| compound | symmetry | system | functional | remark | result | experimental value |
|---|---|---|---|---|---|---|
| monoclinic Nb2P4O15 | P2_1 | oxygen-site vacancy, 2a (0.48, 0.77, 0.72) | HSE06 hybrid DFT | further charges may be stable | transition level above valence band (+2/+1) 3.38 eV; transition level below conduction band (+2/+1) 1.97 eV; transition level above valence band (+1/0) 4.01 eV; transition level below conduction band (+1/0) 1.33 eV | - |
| hexagonal PbTaS2 | P6_3/mmc | - | r2SCAN meta-GGA | - | volume 21.9 Å³/atom | - |
| orthorhombic La3CuO2S3 | Pnma | nitrogen incorporated on the oxygen sublattice, 4c site (0.23, 0.25, 0.99), most favorable growth conditions for this defect | r²SCAN with HSE06 band edges | further charges may be stable | formation energy with Fermi level at valence band top (charge -1) 3.01 eV | - |
| trigonal CaZn2Sb2 | P-3m1 | lithium incorporated on the zinc sublattice, at the allowed chemical potentials that minimize its formation energy | r²SCAN+rVV10 with HSE06 band edges | Its formation energy is below zero at every Fermi level, so either the crystal takes up this defect in bulk, or a competing phase that would limit it isn't listed | formation energy with Fermi level at valence band top (charge 0) -0.13 eV; formation energy with Fermi level at valence band top (charge -1) -0.12 eV | - |
| cubic erbium phosphide (ErP) | Fm-3m | (1 1 1) slab, outermost layer half a layer of Er, subsurface P | r2SCAN meta-GGA | - | tensile surface stress averaged over directions -1.1 N/m | - |
| gallium arsenide (GaAs) | - | vacancy-assisted diffusion of substitutional sulfur on arsenic sites, doubly negative | HSE06 hybrid DFT | - | migration barrier (in all three dimensions) 3.06 eV | - |
| triclinic Ge8Se7S | P-1 | sulfur-site vacancy, at the allowed chemical potentials that minimize its formation energy | r²SCAN+rVV10 with HSE06 band edges | further charges may be stable | formation energy with Fermi level at valence band top (charge +2) 1.02 eV; formation energy with Fermi level at valence band top (charge +1) 1.50 eV; formation energy with Fermi level at valence band top (charge 0) 1.86 eV; formation energy with Fermi level at valence band top (charge -1) 2.67 eV; formation energy with Fermi level at valence band top (charge -2) 3.65 eV | - |
| ZnSb2O4 | P42/mbc | Li on Zn's site | r²SCAN with HSE06 band edges | further charges may be stable | unpaired electrons (charge 0) 1; unpaired electrons (charge -1) 0.00 | - |
| trigonal Mg2SeS | P3m1 | fluorine incorporated on the sulfur sublattice | r²SCAN with HSE06 band edges | - | zero phonon line (hole capture at charge 0) 3.02 eV; relaxation energy (hole capture at charge 0) 1.08 eV; emission peak if radiative (hole capture at charge 0) 1.94 eV; emission width at 300 K (hole capture at charge 0) 0.59 eV | - |
| β-silicon nitride | - | silicon-phosphorus pair (Si(N)–P(Si)) | HSE06 hybrid DFT | P_Si–Si_N(-1) can rearrange into a lower defect; P_Si–Si_N can rearrange into a lower defect | net spin moment (charge -1) 1 μB | - |
| orthorhombic Cs2Te2 | Pbam | (1 1 0) slab, outermost layer Cs, subsurface Te | r²SCAN+rVV10 | - | theoretical gap at face 1.20 eV | - |
| MnB | Cmcm | neutral B vacancy, B-rich | r2SCAN meta-GGA | - | unrelaxed formation energy 2.26 eV; change of net moment 0.9 μB | - |
| monoclinic Cu2HfSe3 | C2/m | iron incorporated on the hafnium sublattice, at the allowed chemical potentials that minimize its formation energy | r²SCAN with HSE06 band edges | further charges may be stable | formation energy with Fermi level at valence band top (charge 0) 1.18 eV; formation energy with Fermi level at valence band top (charge -1) 1.24 eV; formation energy with Fermi level at valence band top (charge -2) 2.53 eV | - |
| hexagonal WMoS4 | P-6m2 | (0001) slab, outermost layer S, subsurface Mo and, on the other side, outermost layer S, subsurface W | r²SCAN+rVV10 | - | mean surface energy 0.20 J/m²; cleavage energy 24.6 meV/Å²; mean tensile surface stress averaged over directions 0.0 N/m | - |
| triclinic FeNbF6 | P-1 | - | r²SCAN+U | - | volume 14.3 Å³/atom | volume 14.43 Å³/atom (diffraction) |
| orthorhombic SrYAgTe3 | Cmcm | (0 1 1) slab, outermost layer Ag, subsurface Te, from the bulk band edges | HSE06 hybrid DFT | - | electron affinity 4.01 eV | - |